Simulation summary

Formula	Space group	System	Theory	Result	measured
Ta$_{2}$VN$_{3}$	R32, no. 155	-	HSE12	V/N 9.9 Å^3/atom	-
Sr$_{2}$NaKBr$_{6}$	R3, no. 146	-	MACE-MPA-0+D3(BJ) (machine-learned potential)	bulk modulus K 19 GPa	-
Ruddlesden–Popper Ta$_{2}$SrK$_{2}$O$_{7}$	-	pressurized to 12 GPa	r2SCAN	lowest zone-centre optic mode frequency (negative when imaginary) 71.61 cm^-1; average high-frequency dielectric constant 3.924; n$_{avg}$ (long-wavelength limit, mean over directions) 1.981; linear birefringence (e-ray index minus o-ray index) -0.083	-
fluorite-type Ga$_{2}$Pt	-	+1% axial strain in the [001] direction	r2SCAN	lowest zone-centre optic mode frequency (negative when imaginary) 163.7 cm^-1; phonon-limited basal-plane resistivity at 300 K 11.26 μΩ·cm; c-axis ρ$_{e}$-ph at 300 K 10.73 μΩ·cm; λ$_{ep}$ 0.703; conduction-electron mean free path at 300 K 7.879 nm	unstrained Ga2Pt (Fm-3m): resistivity = 19.05 μΩ cm (single crystal, 293 K, four-probe)
B3 ZnO	-	-	PBEsol	V/N 11.8 Å^3/atom	ZnO (P63mc): volume = 11.90 Å³/atom (298 K, diffraction)
L12 InAg$_{3}$	-	+3.6% shear deformation between [110] and [001]	rMGGAC	calculated energy gap 0.00 eV	-
MnCo2In	Fm-3m	-	HSEsol	calculated energy gap 0.00 eV	-
Sn$_{8}$CoMn$_{3}$	P422, no. 89	-	BEEF-vdW	magnetic moment per atom 0.20 Bohr magnetons per atom	-